First-principles data

According to PET-OMAD-S+D3(BJ) (machine-learned potential), Ga₆PAs₅ (P3m1) (remark: without LO-TO splitting) has a maximum zone-center phonon frequency (no LO-TO splitting) of 361 1/cm.
In the lab, unstrained LiF (Fm-3m) shows a highest zone-centre phonon of 305.2 cm⁻¹. At the DFT (LDA) level, LiF (Fm-3m) (-0.8% uniaxial strain along [001]) (remark: without LO-TO splitting) shows a maximum zone-center phonon frequency (no LO-TO splitting) of 375 1/cm.
At the PET-OMat-S (machine-learned potential) level, TiNiSi (P6̄2m) (remark: without LO-TO splitting) shows a maximum zone-center phonon frequency (no LO-TO splitting) of 420 1/cm.
At the DFT-PBE level, Li2IrS3 (C2/m) (remark: doubtful: it relaxed to a cell whose proportions differ from the given one's by over 8%; without LO-TO splitting) shows a maximum zone-center phonon frequency (no LO-TO splitting) of 472 1/cm.
At the PET-OMAD-S (machine-learned potential) level, ordered Ta₀.₅Nb₀.₅N (P6̄m2) (remark: without LO-TO splitting) shows a maximum zone-center phonon frequency (no LO-TO splitting) of 663 1/cm.
As measured, ScN (Fm-3m) has a highest zone-centre phonon of 340.7 cm⁻¹ (film, spectroscopic ellipsometry). At the CHGNet 0.3.0 (machine-learned potential) level, rock-salt ScN (Fm-3m) (remark: without LO-TO splitting) shows a maximum zone-center phonon frequency (no LO-TO splitting) of 211 1/cm.
According to DFT (LDA), Hg₂AsI (R3m) (remark: without LO-TO splitting) has a maximum zone-center phonon frequency (no LO-TO splitting) of 201 1/cm.
At the MACE-MPA-0 (machine-learned potential) level, CuCdO₂ (P3m1) (remark: without LO-TO splitting) shows a maximum zone-center phonon frequency (no LO-TO splitting) of 465 1/cm.